Calculated properties

HSE06+D3 run on Ga2TeS (P63mc), at 4 GPa finished: volume = 23.5 Å³ per atom
HSE run on cubic antiperovskite Sr₃SnO finished: volume = 27.3 Å³ per atom
HSE run on tetragonal molybdenum monoboride finished: volume = 10.1 Å³ per atom [experimental value: volume = 10.23 Å³/atom (diffraction)]
r²SCAN run on Au₂AgPdIn₂ (C2) finished: volume = 18.2 Å³ per atom
GGA-PBEsol run on TaCu₃ (P4/mmm) finished: volume = 13.3 Å³ per atom
vdW-DF3-opt2 run on Ca2N2F (C2/c) finished: volume = 14.7 Å³ per atom
r²SCAN run on Mn₂CoGe (F4̄3m), +0.75% uniaxial strain along [001] finished: volume = 13.2 Å³ per atom
DFT-LDA run on BaHfIrAl (F4̄3m) finished: volume = 19.6 Å³ per atom
r2SCAN-L run on ordered AlP₀.₄As₀.₄Sb₀.₂ (R3m) finished: volume = 23.0 Å³ per atom
Stillinger-Weber (force field) run on ordered Zn₀.₅Cd₀.₅S₀.₅Se₀.₅ (Cm) finished: volume = 23.8 Å³ per atom
HISS run on TaNi₄ (I4/m) finished: volume = 11.5 Å³ per atom
MACE-MPA-0+D3(BJ) (machine-learned potential) run on H2InBr5 (P1) finished: volume = 29.5 Å³ per atom